| Formula | Symmetry | Case | Functional | Result | measured |
|---|---|---|---|---|---|
| Fe3Si | Fm-3m | - | PBEsol | N(E) within ~0.2 eV of EF 0.904 states/eV per atom; average vF 2.086 10⁵ m/s; spin polarization near the Fermi level 13.19 %; highest spin moment of any atom 2.484 μ_B | ordered moment = 1.35 μB (DO3 ordered, for Fe, polarized neutron diffraction) |
| Ag₃AuS₂ | R32, No. 155 | - | PBEsol | bulk elastic modulus 56 GPa | - |
| MgV₂O₅ | Cmcm, No. 63 | uniaxial [001] strain of +2.4% | vdW-DF-cx | magnetization M 0.25 μB/atom | - |
| cadmium metatitanate | Pnma, No. 62 | - | r2SCAN | absorption edge at α = 10 μm⁻¹ 3.018 eV; 589 nm reflectivity 21.55 %; real part of the complex refractive index at 589 nm 2.733; k (589 nm) 0.000; real part of the complex refractive index at 193 nm 1.829 | - |